1. GaPdF<sub>7</sub> [P-1, no. 2]: r2SCAN+rVV10 exfoliation energy (E<sub>exf</sub>) 20.3 meV/Å^2
2. InClF2 [C222_1]: r2SCAN atomic volume 17.2 Å^3/atom
3. Ir<sub>5</sub>ScCsGe<sub>2</sub> [P4/mmm, no. 123]: r2SCAN theoretical density 11.66 g/cm³, energy above the convex hull of competing phases 95 meV/atom, cohesion energy 5.77 eV/atom, electronic density of states at the Fermi level N(E<sub>F</sub>) 0.38 per eV per atom
4. Nb<sub>4</sub>GaS<sub>8</sub> [R3m, no. 160]: r2SCAN atomic volume 19.5 Å^3/atom [measured: Nb4GaS8 (F-43m): volume 19.15 Å³/atom (50 K, diffraction)]
5. Pt<sub>2</sub>Rh [I4/mmm, no. 139], (103) facet: RPBE DFT (RPBE) adsorption energy for O* 0.79 eV, E<sub>ads</sub> of OH (RPBE) 0.45 eV, relative adsorption energy E<sub>ad</sub>(O) − E<sub>ad</sub>(OH) at the RPBE level 0.34 eV
6. Mg<sub>2</sub>Ag<sub>2</sub>SrLi<sub>4</sub>Na<sub>3</sub>Te<sub>8</sub> [Pm, no. 6]: r2SCAN magnetic moment 0.00 μB per atom
7. Cr<sub>4</sub>C<sub>3</sub>N [Fmm2, no. 42]: r2SCAN modulus of rigidity (G) 285 GPa, elastic modulus (E) 681 GPa
8. Mg26TiO27 [Fm-3m]: r2SCAN (remark: the magnetic order is undecided) largest site-resolved magnetic moment 1.32 μB, saturation magnetization 0.05 T, energy of the lowest non-ferromagnetic order relative to the ferromagnetic state 0.0 meV per magnetic atom
9. ZrHf<sub>2</sub>Si<sub>2</sub> [P4/mbm, no. 127], (211) facet: r2SCAN electron work function 3.78 eV
10. PbSn<sub>2</sub>S<sub>2</sub>O<sub>24</sub>Se<sub>4</sub> [P-1, no. 2]: r2SCAN+rVV10 theoretical density 4.45 g/cm³, cohesion energy 3.92 eV/atom
11. TiO<sub>2</sub> [P2<sub>1</sub>/c, no. 14]: HSE06 formation energy -3.18 eV/atom [measured: TiO2 (tetragonal (γ)): formation enthalpy -3.26 eV/atom (298 K)]
12. NbCo<sub>4</sub>Te<sub>4</sub> [I4/m, no. 87]: r2SCAN modulus of rigidity (G) 28 GPa, elastic modulus (E) 70 GPa
13. ZrHfMgLi<sub>2</sub>N<sub>4</sub> [P2<sub>1</sub>/m, no. 11]: r2SCAN formation energy -1.47 eV/atom
14. Ta2O5 [P6/mmm]: HSE06 calculated bandgap 3.98 eV [measured: Ta2O5 (phase not stated): band gap 4.0 eV (n-type)]
15. PbCa<sub>3</sub>Se<sub>4</sub> [I4/mmm, no. 139]: r2SCAN+rVV10 modulus of rigidity (G) 34 GPa, elastic modulus (E) 84 GPa
16. YLuCs<sub>2</sub>Si<sub>2</sub>S<sub>8</sub> [P1, no. 1]: r2SCAN atomic volume 26.9 Å^3/atom
17. Be<sub>2</sub>ZnS<sub>3</sub> [Cmc2<sub>1</sub>, no. 36], P at the S position (P<sub>S</sub>): r2SCAN, against HSE06's band edges acceptor level above the VBM 1.20 eV, energy separation between the deepest defect level and the nearest band edge 1.20 eV, photon energy at the acceptor emission maximum 3.00 eV, classical carrier capture barrier ΔE<sub>b</sub> 4.11 eV
18. WPt<sub>3</sub>Ta<sub>3</sub>Se<sub>6</sub>S<sub>8</sub> [P-3, no. 147]: r2SCAN atomic volume 21.4 Å^3/atom
19. Al<sub>2</sub>PbO<sub>4</sub> [Ama2, no. 40], (100) facet: r2SCAN ionization potential (IP) 5.90 eV
20. ZnWO4 [P2/c]: r2SCAN ε<sub>∞</sub> (r2SCAN) 4.90
21. Na6CrO4(O2)2 [P21/m]: r2SCAN bulk elastic modulus 32 GPa
22. ScLi<sub>2</sub>O<sub>2</sub>F [P-3m1, no. 164]: r2SCAN theoretical density 3.16 g/cm³, energy above the convex hull of competing phases 50 meV/atom, cohesion energy 5.46 eV/atom
23. Tl<sub>2</sub>O [P-3m1, no. 164], (01-12) facet: r2SCAN+rVV10 surface energy σ 0.32 J/m2
24. HfCr<sub>7</sub>Al<sub>7</sub>TlSb<sub>8</sub>O<sub>48</sub> [C2, no. 5]: r2SCAN+U theoretical density 5.99 g/cm³, energy above the convex hull of competing phases 49 meV/atom